{"compound": "Zr3TiAs4", "space_group": "P3m1, No. 156", "system": "at 5 gigapascals", "method": "DFT (PBEsol)", "volume per atom [Å3/atom]": 18.4}
{"compound": "Ca2N", "space_group": "R-3m, No. 166", "method": "rVV10", "volume per atom [Å3/atom]": 23.8, "experiment": "volume = 24.02 Å³/atom (298 K, diffraction)"}
{"compound": "TlVN2", "space_group": "Fd-3m, No. 227", "method": "B3LYP", "volume per atom [Å3/atom]": 17.7}
{"compound": "HfZrPd12In2", "space_group": "I4/mmm", "method": "MACE-MPA-0 (machine-learned potential)", "volume per atom [Å3/atom]": 16.5}
{"compound": "Mn2STe", "space_group": "Pmc21, No. 26", "method": "r2SCAN meta-GGA", "volume per atom [Å3/atom]": 27.0}
{"compound": "ZnInF6", "space_group": "R-3, No. 148", "system": "uniaxial strain ε = +1.2% along [0001]", "method": "DFT (PBEsol)", "volume per atom [Å3/atom]": 13.5}
{"compound": "ScZr2Rh4Zn", "space_group": "R-3m, No. 166", "system": "(11-20)-plane biaxial strain: -1.5%", "method": "r2SCAN meta-GGA", "volume per atom [Å3/atom]": 16.1}
{"compound": "La2Zr2O7", "space_group": "C2/m", "method": "SevenNet-l3i5 (machine-learned potential)", "volume per atom [Å3/atom]": 18.7, "experiment": "La2Zr2O7 (Fd-3m): volume = 14.35 Å³/atom (diffraction)"}
{"compound": "LuRu2GaC", "space_group": "Cmcm", "method": "HSE06 hybrid DFT", "volume per atom [Å3/atom]": 14.8}
{"compound": "Hg3ZnS2Se2", "space_group": "Cmm2, No. 35", "method": "r2SCAN meta-GGA", "volume per atom [Å3/atom]": 26.0}
{"compound": "LaAg2O4", "space_group": "I41/a, No. 88", "system": "(001)-plane biaxial strain: -0.75%", "method": "DFT (PBEsol)", "volume per atom [Å3/atom]": 13.3}
{"compound": "ZrTe3Se", "space_group": "Ama2", "method": "DFT (PBEsol)", "volume per atom [Å3/atom]": 28.5}
{"compound": "Al2SnGeO7", "space_group": "Cm, No. 8", "method": "r2SCAN meta-GGA", "volume per atom [Å3/atom]": 11.5}
{"compound": "Ni5Si", "space_group": "Pmmn, No. 59", "system": "without spin polarization", "method": "DFT (PBEsol)", "volume per atom [Å3/atom]": 10.4}
{"compound": "VSn2S5Se", "space_group": "P3m1, No. 156", "method": "rev-vdW-DF2", "volume per atom [Å3/atom]": 21.7}
{"compound": "CaVS3", "space_group": "Pnma, No. 62", "method": "r2SCAN meta-GGA", "volume per atom [Å3/atom]": 19.0}